First-principles data

PET-OMat-S (machine-learned potential) predicts that ordered InP₀.₅As₀.₅ [P3m1] (under uniaxial strain of -1.5% in the [0001] direction) has a volume per atom of 27.8 Å³ per atom.

PET-MAD-S 1.6 (machine-learned potential) gives NbBi [I41md] (-1.6% biaxial strain in the (001) plane) (remark: without LO-TO splitting) an ω_max(Γ) of 233 cm-1.

rev-vdW-DF2 gives CsCl-type ScAl (at the lattice parameters of ScPt) a Poisson's ratio (Voigt–Reuss–Hill average) of 0.286.

GFN1-xTB (tight binding) gives ordered Sn₀.₅Ge₀.₂₅Si₀.₂₅ [Pmm2] (under uniaxial strain of +0.5% in the [001] direction) an energy relative to the unstrained structure of 0.110 meV/atom and a uniaxial stress σ (positive in tension) of 0.200 GPa.

HSE06@PBE gives CsRbO [F-43m] ((001) plane strained biaxially by -1%) a calculated smallest valence-to-conduction band gap at the same k-point of 3.694 eV.

SevenNet-0 (machine-learned potential) predicts that CsOs₂O₆ [Fd-3m] has a volume per atom of 15.1 Å³ per atom.

GFN1-xTB (tight binding) gives orthorhombic NiSi [Pnma] (+2% biaxial strain in (001), no Poisson relaxation) (remark: doubtful: it relaxed to a cell whose proportions differ from the given one's by over 8%) an energy relative to the unstrained structure of 7.072 meV/atom and a ⟨σ_∥⟩ (tension positive) of 3.803 GPa.

r2SCAN meta-GGA gives Na₆FeB₄O₁₀ [P-1] a net magnetic moment μ of 0.19 μ_B/atom.

GLLB-SC gives ordered Cd₀.₅Zn₀.₅S₀.₅Se₀.₅ [Pmm2] ((001) plane strained biaxially by -1.6%) a calculated smallest valence-to-conduction band gap at the same k-point of 1.827 eV. Experimentally, Cd0.5Zn0.5S0.5Se0.5 (wurtzite, P63mc) has a band gap of 2.45 eV (film, 300 K, optical transmission).

DFT (PBEsol) gives Mn₂CoNi [P2/m] ((001) plane strained biaxially by -2.4%) a longest Co bond length in the first coordination shell of 2.446 Å and a strain along the (001) plane normal of 1.169 %.

DFT (PBE) gives raspite (PbWO₄) (under uniaxial strain of +0.5% in the [100] direction) a volume per atom of 15.9 Å³ per atom. Experiment gives unstrained PbWO4 (P21/c) a volume of 14.89 Å³/atom (diffraction).

DFT-LDA predicts that ε-CoSi has a volume per atom of 10.4 Å³ per atom.

rev-vdW-DF2 predicts that Pb₇GeO₈ [Cm] has a shortest bond length from Ge to its first coordination sphere of 1.891 Å and a longest Ge bond length in the first coordination shell of 1.952 Å.

PET-OMat-S (machine-learned potential) predicts that HfZrN2 [P4/mmm] has a B_0 of 247 GPa.

PET-OMat-S+D3(BJ) (machine-learned potential) gives MgGeAs₂ [Pna2₁] a B_0 of 57 GPa.

revPBE gives CuNb [Pm-3m] a volume per atom of 15.5 Å³ per atom.

DFT (PBEsol) predicts that GaAlP2 [P3m1] (-1.2% biaxial strain in the (11-20) plane) has a hole conductivity effective mass (directional harmonic mean) of 0.320 m₀.

DFT (PBEsol) gives ordered Co₂Ge₀.₅Si₀.₅ [P-6m2] a volume per atom of 10.7 Å³ per atom.

PET-MAD-S 1.6+D3(BJ) (machine-learned potential) predicts that KNaSe [P4/nmm] has a B_0 of 22 GPa.

DFT (PBEsol) predicts that GaAlNP [P3m1] (+2.4% uniaxial strain along [11-20]) has a mean strain normal to the load axis of -0.668 %.

DFT (PBEsol) predicts that FePtPd₂ [F-43m] has a density of 13.43 g/cc, a mean distance to the closest neighbouring atom of 2.651 Å, a lattice parameter a of 6.121 Å and a mean bond length between the Pd site and its 8 nearest neighbours of 2.651 Å.

HSE06 hybrid DFT predicts that SnPbO₂ [P4mm] has a calculated smallest valence-to-conduction band gap at the same k-point of 2.429 eV.

PET-OMAD-S (machine-learned potential) gives GaAl₆BN₈ [P-42m] a ΔE_f of -1.25 eV atom⁻¹.

DFT (PBE) gives Fe2CoMn [R3m] (-0.5% biaxial strain in the (0001) plane) (remark: doubtful) a lattice parameter a of 2.473 Å, a c-axis lattice parameter of 24.48 Å, a density of 8.668 g/cc, a mean distance to the closest neighbouring atom of 2.454 Å, a shortest bond length from Mn to its first coordination sphere of 2.435 Å and a longest Mn bond length in the first coordination shell of 2.486 Å.

DFT (PBEsol) gives Sr₂ScNbO₆ [Amm2] ((010) plane strained biaxially by -3%) (remark: doubtful) a hole conductivity effective mass (directional harmonic mean) of 0.779 m₀ and an energy relative to the unstrained structure of 22.99 meV/atom.

rev-vdW-DF2 gives Mo4S4SeTe3 [P3m1] (-0.5% biaxial strain in the (0001) plane) a calculated energy band gap of 0.00 eV.

DFT (PBE) gives CoAgCu₂ [P4/mmm] (under 5 GPa) a lattice parameter a of 2.642 Å, a c-axis lattice parameter of 7.329 Å, a density of 9.539 g/cc, a mean distance to the closest neighbouring atom of 2.535 Å, a shortest bond length from Co to its first coordination sphere of 2.499 Å and a longest Co bond length in the first coordination shell of 2.642 Å.

PBE+U predicts that Li₂ZrMn₃O₈ [Cc] has a ΔE_f of -2.48 eV atom⁻¹.

r2SCAN meta-GGA gives Co₃In₂Te₂ [R-3m] (in the ferromagnetic phase) a near-Fermi-level density of states (DOS, window half-width ≈ 0.4 eV) of 0.426 states/eV per atom, a spin polarization near the Fermi level of -27.36 % and a largest single-site spin moment (m_max) of 1.569 Bohr magnetons.

DFT (PBEsol) predicts that ordered Ta₀.₅Nb₀.₅N [Cm] (-3% biaxial strain in (010), no Poisson relaxation) has a near-Fermi-level density of states (DOS, window half-width ≈ 0.4 eV) of 0.472 states/eV per atom, an energy relative to the unstrained structure of 40.07 meV/atom and a ⟨σ_∥⟩ (tension positive) of -17.35 GPa.

HSEsol gives a sheet of Sc2PCl2I (+3% biaxial strain in its plane) an ionization energy of 5.24 eV.

DFT-LDA gives tetragonal Mo₂B a lattice parameter a of 5.464 Å, a c-axis lattice parameter of 4.699 Å, a density of 9.599 g/cc and a mean distance to the closest neighbouring atom of 2.346 Å. In the lab, it shows a = 5.543, c = 4.735 Å (experimental value quoted from Kiessling) and a density of 9.26 g/cm³ (tetragonal).